| crystal | symmetry | case | theory | V/N [Å^3/atom] | measured |
|---|---|---|---|---|---|
| Pb4S2SeTe | P4mm | - | DFT (PBEsol) | 28.6 | - |
| MoNi2 | C2/c | - | SOGGA | 11.8 | - |
| MgTa2O6 | P42/mnm | -0.8% uniaxial strain along [110] | rMS-RPBEl | 11.6 | unstrained MgTa2O6 (P42/mnm): volume 11.38 Å³/atom (diffraction) |
| HfPt2S2Se4 | C2/m | - | DFT (LDA) | 20.2 | - |
| GaB2N2P | I-4m2 | - | SCAN | 9.6 | - |
| Ba2SrCaS4 | P2/m | - | MS-B86bl | 29.9 | - |
| half-Heusler TiCoSb | F-43m | (001) in-plane biaxial strain of +1.5% | DFT (r2SCAN) | 17.1 | - |
| Cd9InSb2 | P-3m1 | - | DFT (r2SCAN) | 24.1 | - |
| HfPt2Cu | P4/mmm | - | GAM | 16.0 | - |
| Hg3ZnSe4 | I-42m | - | revM06 | 27.7 | - |
| In3AlSb3As | Cm | - | DFT (PBEsol) | 31.4 | - |
| B19 WIr | - | (010) in-plane biaxial strain of -1.5% | hybrid DFT (HSE06) | 14.4 | unstrained WIr (Pmma): volume 14.78 Å³/atom (diffraction) |
| Li2Ca2Br5Cl | P1 | - | DFT (r2SCAN) | 27.3 | - |
| Cd2SeTe | P3m1 | - | PET-MAD-S 1.6 (machine-learned potential) | 31.9 | - |
| CdHgZn2Te2Se2 | P2 | - | AM05 | 28.4 | - |
| Sn4Pb | I4/m | - | DFT (r2SCAN) | 28.2 | - |
| AlPS4 | I-4 | (001) in-plane biaxial strain of +0.5% | OFR2 | 22.1 | unstrained AlPS4 (P222): volume 23.99 Å³/atom (diffraction) |
| BaGa2Ge2 | I4/mmm | - | mBEEF | 23.4 | - |
| Na2SnCl4F2 | C2/m | - | r2SCAN+D3(BJ)-ATM | 20.8 | - |
| LaInO3 | P6_3/mmc | under 8 GPa | DFT (PBEsol) | 14.7 | LaInO3 (Pnma) at ambient pressure: volume 13.97 Å³/atom (295 K, diffraction) |
| TaPt | Cmcm | (010) in-plane biaxial strain of -1.5% | r2SCAN+SOC | 16.3 | - |
| Mg2Cd2STe3 | Pmm2 | - | PBEsol0+SOC | 30.6 | - |
| NiAs-type ScTe | P63/mmc | -2% uniaxial strain along [1-100] | DFT (r2SCAN) | 25.4 | - |
| Pb4SnS3Se2 | Imm2 | -3% biaxial strain in the (100) plane | DFT (r2SCAN) | 26.4 | - |